Simulation summary

formula & space group & theory & atomic volume [Å3/atom] & experiment \\
\hline
FePd8In2 & Immm & r²SCAN & 16.3 & - \\
nickel phosphate (Ni3(PO4)2) & Cmce & r2SCAN+U & 9.7 & Ni3(PO4)2 (P21/c): volume = 10.65 Å³/atom (diffraction) \\
CsYAuTe3 & Cmcm & r2SCAN+rVV10 & 34.7 & - \\
UBr4Cl & P-1 & r2SCAN+rVV10 & 33.7 & - \\
Sr2YS3 & P-3m1 & r²SCAN & 24.9 & - \\
BaCa2Zn2Ga2 & R-3m & r²SCAN & 26.8 & - \\
(H3O)LiSO4 & Pna2_1 & r²SCAN & 9.9 & - \\
BaSr2Ga2Ge2 & Immm & r²SCAN & 28.7 & - \\
Ca2PdGa3 & Cm & r²SCAN & 20.7 & - \\
LaCuGa2Al & I-4m2 & r²SCAN & 19.1 & - \\
VMoCo6 & P4/mmm & r²SCAN & 11.0 & - \\
ZrSeS & Pmn2_1 & r2SCAN+rVV10 & 24.7 & - \\
Na3Tl3CoF8 & R-3m & r2SCAN+U & 16.6 & - \\
K2ZnMnF6 & Fm-3m & r2SCAN+U & 14.0 & - \\
Ca2Cu3In5 & Cmc2_1 & r²SCAN & 21.2 & - \\
calcium pyroborate (Ca2B2O5) & P2_1/c & r²SCAN & 11.8 & volume = 11.91 Å³/atom (293 K, diffraction) \\
Cs2LiMoF6 & Fm-3m & r2SCAN+U & 16.2 & - \\
RaPu(PO4)2 & C2/c & r2SCAN+U & 13.4 & - \\
Na2USiO6 & P4_2/m & r²SCAN & 13.4 & Na2USiO6 (I41/acd): volume = 13.52 Å³/atom (diffraction) \\
Ce8CrS17 & C2/m & r²SCAN & 22.7 & - \\
Ir2Zn2B & P4/mbm & r²SCAN & 13.3 & Ir2Zn2B (Cmcm): volume = 12.73 Å³/atom (diffraction) \\
La4BiSbS2 & P2/m & r2SCAN+rVV10 & 30.2 & - \\
LiLaMg2Ge2 & P-3m1 & r²SCAN & 21.5 & - \\
La5Rh2Ga & I4/mcm & r²SCAN & 27.8 & - \\